First-principles data

- CsSnIBr2 (Pmc21): r2SCAN+rVV10 ρ 4.44 g cm⁻³, cohesive energy E$_{c}$ 2.99 eV per atom
- hexagonal lithium peroxide: DFT-HSE06 calculated electronic band gap 4.45 eV; vs observed: optical gap = 3.0 eV (powder, 295 K, UV/Vis diffuse reflectance)
- Zn6SiO8 (P-42m): DFT-r2SCAN electron band mass 0.30 m_e
- CuSi$_{2}$P$_{2}$ (P1, #1): DFT-r2SCAN net magnetic moment μ 0.00 Bohr magnetons per atom
- ZnCN$_{2}$ (zinc cyanamide) (I$\bar{4}$2d, #122): r2SCAN+rVV10 hydrostatic piezoelectric coefficient d$_{h}$ 0.0 pC/N, largest shear piezoelectric strain constant 15.8 pC/N, max. thickness-shear k² 4.3 %
- NaHS (sodium hydrogen sulfide) (R3m, #160): DFT-HSE06 calculated electronic band gap 4.40 eV
- Rb$_{2}$CuCl$_{4}$ (rubidium tetrachlorocuprate) (Cmce, #64): optB86b-vdW calculated electronic band gap 0.30 eV
- rubidium bismuth selenide Rb$_{2}$BiSe$_{6}$ (R$\bar{3}$, #148): r2SCAN+rVV10, from the optical spectrum free-carrier plasma energy 2.06 eV
- Hg$_{4}$(BF$_{4}$)F (P1, #1): optB86b-vdW mean atomic volume 20.3 Å^3/atom
- zirconium niobium indium carbide ZrNbInC (P$\bar{6}$m2, #187): DFT-r2SCAN ρ 7.63 g cm⁻³, decomposition energy (negative if stable) 20 meV atom⁻¹, cohesive energy E$_{c}$ 6.21 eV per atom, density of states at the Fermi level 0.35 per eV per atom
- Na3Li5Si2O8 (I41), temperature: 300: self-consistent phonons (a learned potential corrected by r2SCAN, on DFT's structure as the potential relaxed it when warm) SCPH lowest static phonon frequency of the superlattice at 300 K with an interatomic potential corrected to the r2SCAN level 52 1/cm, static frequency of the softest cell-doubling mode at 300 K (SCPH, r2SCAN-corrected potential) 52 1/cm, static-limit frequency of the softest q = 0 optical phonon at 300 K from SCPH with a machine-learned force field corrected to r²SCAN 55 1/cm, lowest optical phonon frequency at q = 0 in the static limit, if the mode is polar, at 300 K from SCPH with a machine-learned potential corrected to r2SCAN 55 1/cm, anharmonicity measure σ including zero-point motion at 300 K from SCPH with an r2SCAN-corrected potential 0.22, SCPH volume V at T = 300 K with an interatomic potential corrected to the r2SCAN level 10.88 Å^3/atom
- B33 ZrNi (Cmcm, #63): DFT-PBEsol E$_{f}$ -0.48 eV per atom; vs observed: formation enthalpy = -97.1 kJ/mol (powder, calorimetry)
- strontium ruthenium antimonide SrRu$_{4}$Sb$_{12}$ (Im$\bar{3}$, #204): DFT-r2SCAN E$_{f}$ -0.36 eV per atom
- Y-123 (Y-123), wavelength: 633, thickness: 10: PBEsol, from the optical spectrum free-carrier plasma energy 3.19 eV; vs observed: plasma energy = 3.1 eV (300 K, optical reflectance and EELS)
- calcium rhodium hydride CaRhH$_{7}$ (Imm2, #44): DFT-HSE06 calculated minimum direct energy gap 4.35 eV
- LiAu$_{2}$PS$_{4}$ (I222, #23): r2SCAN+D4 (remark: without LO-TO splitting) ω$_{max}$(Γ) 536 1/cm
- MgGeAs (Imm2, #44): DFT-PBEsol calculated electronic band gap 0.00 eV
- In(NO$_{2}$)Cl$_{2}$ (C2/c, #15): rev-vdW-DF2 chain binding energy 102 meV/Å
- palladium indium gallium telluride PdInGaTe$_{4}$ (I$\bar{4}$, #82): DFT-HSE06 calculated electronic band gap 1.50 eV
- La$_{4}$AuO$_{4}$I$_{3}$ (Amm2, #38): DFT-HSE06 calculated electronic band gap 3.21 eV
- MgTl intermetallic (R$\bar{3}$m, #166): PBEsol, Reuss's bound at 300 K PBEsol Reuss bulk modulus K$_{R}$ at 300 K 35 GPa
- lanthanum gallium oxide La$_{3}$GaO$_{6}$ (Cmc2$_{1}$, #36): HSE06, of the electrons alone, at long wavelengths refractive index anisotropy (Δn) 0.023, optical index n 1.945
- cesium yttrium copper bromide Cs$_{2}$YCuBr$_{6}$ (Fm$\bar{3}$m, #225): DFT-r2SCAN net magnetic moment μ 0.00 Bohr magnetons per atom
- FePSe (P2$_{1}$2$_{1}$2, #18): DFT-r2SCAN E$_{f}$ -0.33 eV per atom
- ThAu$_{2}$Zn$_{2}$ intermetallic (I4/mmm, #139): DFT-PBEsol net magnetic moment μ 0.00 Bohr magnetons per atom
- lead niobium selenide PbNbSe$_{2}$ (P$\bar{6}$m2, #187): anisotropic Eliashberg theory in PBEsol anisotropic Eliashberg T$_{c}$ 2.0 K
- delta-aluminium oxyhydroxide (Pmn2$_{1}$, #31), gap: G0W0: the Bethe-Salpeter equation (on r2SCAN's bands, from G0W0's gap) calculated optical gap (first bright exciton, based on the G₀W₀ band gap) 8.88 eV
- sodium thorium antimonide Na$_{2}$ThSb$_{2}$ (P$\bar{3}$m1, #164): DFT-HSE06 calculated minimum direct energy gap 1.60 eV
- thorium silver arsenide ThAg$_{2}$As$_{2}$ (P$\bar{3}$m1, #164): HSE06, of the electrons alone, at long wavelengths refractive index anisotropy (Δn) 0.186, optical index n 3.820
- hafnium indium antimonide Hf$_{10}$In$_{3}$Sb$_{3}$ (P$\bar{6}$2m, #189): DFT-r2SCAN mean atomic volume 21.7 Å^3/atom
- NaAlSiO$_{4}$ (I$\bar{4}$, #82): DFT-r2SCAN ρ 2.54 g cm⁻³, cohesive energy E$_{c}$ 5.93 eV per atom; vs observed: NaAlSiO4 (soda anorthite): density = 2.563 g/cm³ (298 K, artificial)
- SiClF$_{2}$ (P$\bar{1}$, #2): r2SCAN+rVV10 mean atomic volume 18.9 Å^3/atom